First-principles data

tetragonal BaSr3Sb2O (#107) by SevenNet-0 (machine-learned potential) -> volume 32.5 Å³ per atom
tetragonal CaFeMnP2 (#119) by HSE -> lowest optical phonon at the zone centre (negative if imaginary) 186.7 cm⁻¹
ScRuNiIn (F-43m) by MACE-MPA-0 (machine-learned potential) -> longitudinal speed of sound in a polycrystal 5.042 km/s, transverse speed of sound in a polycrystal 2.517 km/s, elastic Debye temperature 332.6 K
triclinic CaAgI5Br (#1), using the SrAgI5Br cell parameters by r²SCAN (remark: doubtful: it relaxed to a cell whose proportions differ from the given one's by over 8%) -> lowest optical phonon at the zone centre (negative if imaginary) 24.49 cm⁻¹
monoclinic K3MgCuBiO6 (#5) by r²SCAN+rVV10 -> net magnetic moment 0.08 μB per atom
ZrAgZn2 (Fm-3m) by r²SCAN+SOC -> volume 16.6 Å³ per atom
ZnSnSb2 (I-42d), +0.75% biaxial strain in the (110) plane by SevenNet-0+D3(BJ) (machine-learned potential) -> lowest optical phonon at the zone centre (negative if imaginary) 37.94 cm⁻¹
tetragonal ordered CdTe0.5Se0.5 (#115) by PET-OMAD-S (machine-learned potential) -> transverse speed of sound in a polycrystal 1.540 km/s, elastic Debye temperature 164.2 K
Na2BiH (I4mm) by r²SCAN -> hole mass (harmonic mean over directions) 0.275 m_e
tetragonal ordered GaP0.2As0.8 (#119), biaxial ε∥ = +0.8%, (001) plane by HSE (remark: without LO-TO splitting) -> highest zone-center phonon frequency 356 cm⁻¹
Ge2SiC (Pmm2), +3% biaxial strain in the (001) plane, other dimensions held by r²SCAN+D3(BJ)-ATM (remark: doubtful: the k-mesh, or the interpolation on it, may be too coarse) -> energy relative to the unstrained cell 21.86 meV/atom, mean in-plane stress, positive in tension 6.936 GPa
orthorhombic Sc2Ru3Ga (#65) by HSE -> lowest optical phonon at the zone centre (negative if imaginary) 118.8 cm⁻¹
hexagonal LuHAt2 (#194) by rVV10 -> volume 27.8 Å³ per atom
tetragonal GeSi2 (#119), biaxial ε∥ = -3%, (001) plane by GGA-PBEsol -> lowest optical phonon at the zone centre (negative if imaginary) 84.84 cm⁻¹, mean lattice thermal conductivity at 300 K 63.08 W/(m K), lattice thermal conductivity across the c axis at 300 K 64.71 W/(m K), mean lattice thermal conductivity at 300 K with a single isotope of each element 70.54 W/(m K)
tetragonal ordered Mg0.75Zn0.25ZrBi (#107) by r²SCAN (remark: without LO-TO splitting) -> highest zone-center phonon frequency 243 cm⁻¹
trigonal Ti6Sn2O (#164) by LDA -> density of states within about 0.2 eV of the Fermi level 1.018 states/eV per atom
MnP-type NiSi (Pnma), +2% biaxial strain in the (100) plane by PET-OMAD-S (machine-learned potential) -> volume 12.0 Å³ per atom [experiment: unstrained NiSi (Pnma): volume 12.09 Å³/atom (diffraction)]
orthorhombic LaGeN2F (#63) by GGA-PBEsol (remark: without LO-TO splitting) -> highest zone-center phonon frequency 955 cm⁻¹
rhombohedral sodium hydride (#160) by r²SCAN -> calculated smallest direct gap 4.085 eV
monoclinic ordered Hf2Ta0.5Nb0.5C3 (#12) by PET-OMat-S (machine-learned potential) -> shear modulus (Hill average) 179.8 GPa, Young's modulus (Hill average) 435.1 GPa, Poisson's ratio (Hill average) 0.210, longitudinal speed of sound in a polycrystal 6.351 km/s, transverse speed of sound in a polycrystal 3.847 km/s, elastic Debye temperature 551.8 K
SnSiGe3 (C2/m) by HSEsol -> volume 23.8 Å³ per atom
spinel CdIn2O4 (Fd-3m), -2.4% biaxial strain in the (111) plane by HSE -> calculated smallest direct gap 2.687 eV, energy relative to the unstrained cell 13.10 meV/atom, mean in-plane stress, positive in tension -6.434 GPa
orthorhombic CoAlF5 (#71) by MACE-MPA-0 (machine-learned potential) (remark: without LO-TO splitting) -> highest zone-center phonon frequency 693 cm⁻¹
trigonal Bi4P2S3 (#164), using the Bi4As2S3 cell parameters by PET-MAD-S 1.6+D3(BJ) (machine-learned potential) (remark: without LO-TO splitting) -> highest zone-center phonon frequency 259 cm⁻¹